* CaF2-type NiSi2, ε_biax = -2.25% in the (110) plane: vdW-DF3-opt2 (remark: without LO-TO splitting) highest zone-center phonon frequency 358 cm-1
* PdMoW2 (space group P4/mmm): r²SCAN density of states within about 0.2 eV of the Fermi level 0.874 states/eV per atom, mean Fermi velocity 3.898 10⁵ m/s, Drude plasma energy (mean over directions) 5.536 eV, Drude plasma energy (in the basal plane) 5.329 eV, Drude plasma energy (along c) 5.928 eV, resistivity times mean free path, ρλ (mean over directions) 8.266 10⁻¹⁶ Ω m²
* Al2ZrZn3Ir6 (space group Immm): WC calculated band gap 0.00 eV
* AlPS2Te2 (space group P1): PET-OMAD-S (machine-learned potential) shear modulus (Hill average) 10.78 GPa, Young's modulus (Hill average) 27.30 GPa, highest zone-centre vibration of the computed cell 487.6 cm⁻¹, Poisson's ratio (Hill average) 0.266, longitudinal speed of sound in a polycrystal 2.977 km/s, transverse speed of sound in a polycrystal 1.680 km/s
* TaSi (space group Cmcm): optB88-vdW formation energy -0.29 eV/atom
* ZrS3 (space group P21/m), +1% axial strain in the [100] direction: rVV10 lowest optical phonon at the zone centre (negative if imaginary) 78.78 cm⁻¹
* AlZnAsTe (space group R3m): HSE volume 25.6 Å³/atom
* PbCdF6 (space group R-3), keeping the MgPbF6 lattice: HSE lowest optical phonon at the zone centre (negative if imaginary) 96.43 cm⁻¹
* TaIrSi (space group F-43m): GGA-PBEsol Poisson's ratio (Hill average) 0.328, longitudinal speed of sound in a polycrystal 5.170 km/s, transverse speed of sound in a polycrystal 2.617 km/s, elastic Debye temperature 339.2 K
* BaSrRhNiO6 (space group F-43m): PBEsol+SOC (remark: doubtful: the run may have ended in a false, metastable or unconverged electronic or spin state) net magnetic moment 0.01 μB/atom
* Mg3ZnS2Te2 (space group Pmm2): GGA-PBEsol volume 26.4 Å³/atom
* Ag4Zn2Si2Se5S3 (space group P1): r²SCAN formation energy -0.53 eV/atom
* CuBi3O6 (space group P2/m): MACE-MPA-0 (machine-learned potential) volume 15.2 Å³/atom
* Al5N2PAs2 (space group R3m), at 4 GPa: r²SCAN volume 16.4 Å³/atom
* InGa3AlP5 (space group Cm): GGA-PBEsol (remark: doubtful) mean electron effective mass 0.37 m_e
* RhNiMo2 (space group Pmm2): AM05 formation energy -0.11 eV/atom
* Mo3Nb2Hf (space group Cmmm): HSE density of states within about 0.2 eV of the Fermi level 0.734 states/eV per atom
* BiIn2Ni4Ti4Sb (space group I-4): PBEsol+U volume 16.6 Å³/atom
* BaPb2SrO4 (space group P4/mmm): DFT-LDA volume 17.6 Å³/atom
* AgCN (space group R3m): r2SCAN+D3(BJ) (remark: doubtful: it relaxed to a cell whose proportions differ from the given one's by over 8%; without LO-TO splitting) highest zone-center phonon frequency 2220 cm-1; vs experiment: highest zone-centre phonon 2164 cm⁻¹ (powder, infrared spectroscopy)
* ZrRuAg2 (space group I4/mmm): r²SCAN phonon-limited resistivity at 300 K 19.5 μΩ cm
* ordered Sn0.9Si0.1 (space group R3m): MS-B86bl (remark: doubtful: it includes the strain energy of another functional's geometry) formation energy 0.07 eV/atom
* SrBr2 (space group P42/mnm): HSE06+BSE refractive index at 589 nm with excitons 1.886
* LaLu3O6 (space group R3): GGA-PBEsol (remark: without LO-TO splitting) highest zone-center phonon frequency 609 cm-1
* NbTaHfC3 (space group P3m1): HSE calculated band gap 0.00 eV
* RhAgIr2Ba2B4 (space group C222): PET-OMat-S (machine-learned potential) lowest optical phonon at the zone centre (negative if imaginary) 57.40 cm⁻¹
* ZnMgCsBO3Br2 (space group R3): GGA-PBEsol shear modulus (Hill average) 11.98 GPa, Young's modulus (Hill average) 32.17 GPa, elastic constant C11 79.26 GPa, elastic constant C12 32.87 GPa, elastic constant C13 20.81 GPa
* ordered In0.25Al0.75As0.25Sb0.75 (space group R3m): HSE calculated band gap 0.40 eV
* Sn2Ru2LaCa (space group P4mm), ε_biax = +4.5% in the (001) plane: r²SCAN strain normal to the (001) plane -2.527 %
* Ti2Hf2CN3 (space group P-3m1), keeping the Hf2Zr2CN3 lattice: r²SCAN density of states within about 0.2 eV of the Fermi level 0.333 states/eV per atom
* MoVZr2 (space group R-3m): r²SCAN net magnetic moment 0.00 μB/atom
* TiB3N4 (space group Pm): GGA-PBEsol bulk modulus 258 GPa